Simulation summary

Task: estimate the mTASK result for TiPt6Pd [P4/mmm].
Answer: density of states within about 0.2 eV of the Fermi level 0.801 states/eV per atom

Q: What does r2SCAN give for Na2MgSiTe4 [I-42m]?
A: The volume is 29.8 Å³ per atom.

Q: What does r2SCAN give for Zn3AsCl2I [Pm] (on the lattice of Zn3PCl2I)?
A: The mean distance to the nearest neighbour is 2.385 Å and the mean distance from the As site to its 4 nearest neighbours is 2.341 Å.

Q: What does r2SCAN give for NiCo₂Si₃P₆ [C2, monoclinic]?
A: The lowest optical phonon at the zone centre (negative if imaginary) is 70.64 cm⁻¹.

Q: What does AM05 give for In₂Sc₂S [R3̄m, rhombohedral]?
A: The volume is 21.9 Å³ per atom.

Q: What does PET-MAD-S 1.6 (machine-learned potential) give for RaAuSeF [P4/nmm] (-1% biaxial strain in the (110) plane)?
A: The lowest optical phonon at the zone centre (negative if imaginary) is -56.06 cm⁻¹.

Q: What does r2SCAN give for stannite Cu2HgGeS4 [I-42m] (+1% biaxial strain in the (110) plane)?
A: The theoretical smallest direct gap is 0.281 eV.
Experimentally, unstrained Cu2HgGeS4 (high-temperature orthorhombic, Pmn21) has a band gap of 1.6 eV.

Task: estimate the r2SCAN result for Ti2Ru4AgAl3 [P4mm].
Answer: phonon-limited resistivity at 300 K 19.9 μΩ cm

Task: estimate the PBEsol result for alpha-gallia.
Answer: bulk modulus 219 GPa
As measured, it has a bulk modulus of 220 GPa (powder, synchrotron X-ray diffraction in a diamond-anvil cell).

Task: estimate the PBEsol result for In₂RhNd [Cmcm, orthorhombic].
Answer: volume 21.8 Å³ per atom

Task: estimate the rVV10 result for Ta2CrMn2Fe [C2/m].
Answer: density of states within about 0.2 eV of the Fermi level 1.227 states/eV per atom, spin polarisation near the Fermi level -9.29 % and largest spin moment on one atom 1.378 μB

Task: estimate the r2SCAN result for InCdRbF₆ [P312, trigonal].
Answer: static dielectric constant 5.1

Task: estimate the r2SCAN result for V₂PtSi₂ [P4/mbm, tetragonal].
Answer: resistivity from phonons at 300 K (in the basal plane) 90.64 μΩ cm, resistivity from phonons at 300 K (along c) 65.35 μΩ cm, electron-phonon coupling constant λ 0.659 and electrons' mean free path at 300 K 2.533 nm

Task: estimate the SevenNet-l3i5 (machine-learned potential) result for ZnAl₂Se₄ (zinc aluminum selenide) [P4̄2m, tetragonal] (+0.75% uniaxial strain along [110]).
Answer: energy relative to the unstrained cell 0.303 meV/atom and uniaxial stress, positive in tension 0.525 GPa

Q: What does PET-MAD-S 1.6 (machine-learned potential) give for Be3ZnS3Te [R3m]?
A: The shear modulus (Hill average) is 48.90 GPa, the Young's modulus (Hill average) is 121.3 GPa, the elastic constant C11 is 154.4 GPa, the elastic constant C12 is 47.76 GPa, the elastic constant C13 is 34.25 GPa and the elastic constant C33 is 159.2 GPa.

Task: estimate the r2SCAN result for Pt₂ScLa [Amm2, orthorhombic] (on the lattice of LaYPt2).
Answer: mean distance to the nearest neighbour 2.930 Å and mean distance from the Sc site to its 7 nearest neighbours 3.023 Å

Task: estimate the PBEsol result for Al₃Co₂ [I4/mmm, tetragonal].
Answer: transverse speed of sound in a polycrystal 4.006 km/s and elastic Debye temperature 578.0 K

Q: What does HSE06 give for MgSiAs₂ (magnesium silicon arsenide) [Pna2₁, orthorhombic]?
A: The density is 3.568 g/cm³, the mean distance to the nearest neighbour is 2.411 Å, the lattice constant a is 6.856 Å, the lattice constant b is 8.312 Å, the lattice constant c is 6.606 Å and the mean distance from the Si site to its 4 nearest neighbours is 2.359 Å.

Task: estimate the HSE06 result for Ru₃WTi₄ [P4/mmm, tetragonal] (on the lattice of Ti4WCo3).
Answer: theoretical band gap 0.00 eV

Q: What does N12 give for cubic antiperovskite Mg₃NSb?
A: The volume is 15.9 Å³ per atom.

Q: What does MACE-MPA-0 (machine-learned potential) give for ZrSb₂ (zirconium diantimonide) [I4/mcm, tetragonal] (remark: without LO-TO splitting)?
A: The highest zone-center phonon is 166 cm⁻¹.

Q: What does PBEsol give for Al₂SeSTe [Cc, monoclinic]?
A: The bulk modulus is 26 GPa.

Q: What does PBEsol give for BaVSbO6 [P312]?
A: The electron effective mass is 0.92 electron masses.

Q: What does PBEsol+D3(BJ) give for BiLi₄K₂Sb [Pmm2, orthorhombic] (remark: doubtful: it relaxed to a cell whose proportions differ from the given one's by over 8%)?
A: The formation energy is -0.57 eV per atom.

Q: What does PET-OMat-S (machine-learned potential) give for V2Mn3 [I4/mmm] (on the lattice of V2Ru3) (remark: without LO-TO splitting)?
A: The highest zone-center phonon is 238 cm⁻¹.

Q: What does PBEsol+D3(BJ) give for ZnMgSSe [Cc, monoclinic] (remark: doubtful: it includes the strain energy of another functional's geometry)?
A: The energy of mixing from Mg2SSe and Zn2SSe in the I-42d structure is 11.69 meV/atom.

Q: What does PET-OMat-S (machine-learned potential) give for PdYLiSi [F4̄3m, cubic] (remark: without LO-TO splitting)?
A: The highest zone-center phonon is 348 cm⁻¹.

Q: What does HSE06 give for Sn₂Au [R3̄m, rhombohedral] (+2.25% shear strain between [11-20] and [0001])?
A: The lowest optical phonon at the zone centre (negative if imaginary) is 99.02 cm⁻¹.

Task: estimate the HSE06 result for MnScAgCl₆ [P312, trigonal] (on the lattice of KScMnCl6).
Answer: largest spin moment on one atom 4.652 μB

Q: What does SCAN give for GaB₂P₃ [P3m1, trigonal]?
A: The formation energy is -0.22 eV per atom.

Q: What does PBEsol+D3(BJ) give for CuCl₃ [C2/m, monoclinic]?
A: The largest spin moment on one atom is 0.649 μB.

Q: What does PBEsol give for Ga₂Ag₂S₃Te [C2, monoclinic] (+3% biaxial strain in the (001) plane)?
A: The volume is 23.5 Å³ per atom.